Computed values

Ba2Au6AgZn (C2/m), (0 1 0) surface plane, 6.9 Å film by HSE06 (remark: doubtful: it includes the strain energy of another functional's geometry) -> surface energy γ 0.5 J/m2
Co2Pt3Cu (P4/mmm), (1 0 1) surface plane, 10.4 Å film by HSE06 (remark: doubtful: it includes the strain energy of another functional's geometry) -> surface energy γ 1.8 J/m2
Ga3NPSb (Imm2) by HSE06 -> N(E) within ~0.2 eV of E_F 0.154 states/eV per atom
niobium monosulfide (P-3m1), Bi-on-Nb substitution, 1 in 18 by SG4 -> substitution energy 4.6 eV
Co3Ni (R-3m), (11-20) surface, 6.1 Å film by r²SCAN -> work function 4.5 eV
Ru2Co3Ni5Ag6 (P1) by r²SCAN -> N(E) within ~0.4 eV of E_F 0.854 states/eV per atom, electron spin polarization in an energy window around E_F -58.17 %, largest atomic spin magnetic moment 2.078 μ_B
ZrRh5Al4 (P4/mmm) by r2SCAN+SOC -> N(E) within ~0.2 eV of E_F 0.291 states/eV per atom
Fe3Ni3Pt8In2 (Fmm2) by MACE-MPA-0 (machine-learned potential) -> ΔH_f -0.2 eV per atom
zinc aluminum telluride (P-42m), Ni-on-Al substitution, 1 in 8 by HSE06 -> substitution energy 1.9 eV
Ti2Ge (I4/mcm), (1 0 1) surface plane, 11.7 Å film by MACE-MPA-0 (machine-learned potential) -> surface energy γ 1.7 J/m2
Y9Al3S2O (P-3m1) by AM05 -> N(E) within ~0.4 eV of E_F 0.613 states/eV per atom
MgNbPt2 (P4/mmm) by r2SCAN+SOC (remark: doubtful: it includes the strain energy of another functional's geometry) -> ΔH_f -0.8 eV per atom
Ca2NbN3 (Cmc2_1) by MACE-MPA-0 (machine-learned potential) -> ΔH_f -1.2 eV per atom
V3Sn (P4/mmm), Pb-on-Sn substitution, 1 in 8 by r²SCAN -> substitution energy 1.1 eV
Ta3TiVC5 (R3m), Zr substituting for Ta (site 3 of 3), 1 in 12 by PBEsol (remark: doubtful: the cells may differ in a second way, such as a distortion that only some of them made, so their differences needn't come from the stated change) -> N(E) within ~0.4 eV of E_F 0.327 states/eV per atom
HgO (P3221), Fe substituting for Hg, 1 in 12 by r²SCAN (remark: doubtful: the moment doesn't fit the electron count, so bands are partly filled on this k-mesh) -> total spin moment m_s of the cell 4.824 μ_B, largest atomic spin magnetic moment 3.781 μ_B
ordered CaZn2Ga1.5Al0.5 (C222), Pb-on-Ga substitution (5-fold site), 1 in 9 by AM05 (remark: doubtful: it includes the strain energy of another functional's geometry) -> substitution energy 0.8 eV
TiHf4NbC6 (P3m1) by LDA -> N(E) within ~0.4 eV of E_F 0.214 states/eV per atom
Mg2ScPd3 (P4/mmm), neutral Mg vacancy defect, 48-atom cell, from the pure elements by r²SCAN -> E_form 2.2 eV
Mg2YCu9 (R-3m) by PET-OMat-S (machine-learned potential) -> ΔH_f -0.2 eV per atom
Cd2BiSbAs2O10 (P1) by HSE06 -> calculated energy gap 3.9 eV
Fe2NiGa (I4/mmm) by LDA -> N(E) within ~0.2 eV of E_F 0.812 states/eV per atom, mean Fermi velocity ⟨v_F⟩ 3.226 10⁵ m/s, electron spin polarization in an energy window around E_F -25.73 %, largest atomic spin magnetic moment 2.108 μ_B
YRh2PtB (P2/m), La-on-Y substitution, 1 in 6 by r²SCAN -> substitution energy 0.6 eV
ordered RbI1.75Cl0.25 (Amm2) by r2SCAN-L (remark: doubtful: it includes the strain energy of another functional's geometry) -> alloy formation enthalpy from the I4/mmm parent compounds RbCl2 and RbI2 17.67 meV atom⁻¹
monoclinic sodium antimony disulfide (C2/c) by r²SCAN -> atomic volume 24 Å^3/atom [observed: NaSbS2 (P-1): volume 23.95 Å³/atom (diffraction)]
Sc2Zr3C4 (C2/m), Nb-on-Zr substitution (6-fold site), 1 in 9 by r2SCAN+SOC -> substitution energy 0.2 eV
NaMgCuF6 (P312), (11-20) surface plane, 5.1 Å film by PBEsol -> E_vac − E_VBM 8.2 eV
cubic Laves phase TiCo2, Be-on-Co substitution, 1 in 16 by r2SCAN+rVV10 (remark: doubtful: it includes the strain energy of another functional's geometry) -> substitution energy -0.6 eV
YAgW2O8 (C2/m), neutral W vacancy defect (6-fold site), 24-atom cell, from the pure elements by optPBE-vdW (remark: doubtful: it includes the strain energy of another functional's geometry) -> E_form 11.9 eV
Ca2AgAuAs2 (P-6m2), (11-20) surface plane, 6.6 Å film by r2SCAN+SOC -> electron affinity χ 4.2 eV
YSc4 (I4/m), (1 1 0) surface plane, 15.5 Å film by HSE06 -> work function 3.1 eV
silver aluminum selenide (P4_2/m) by HSE06 -> calculated widest gap in the density of states around E_F 3.406 eV, calculated energy separation between the highest filled and lowest empty states 3.406 eV [observed: AgAlSe2 (chalcopyrite, I-42d): band gap 2.55 eV]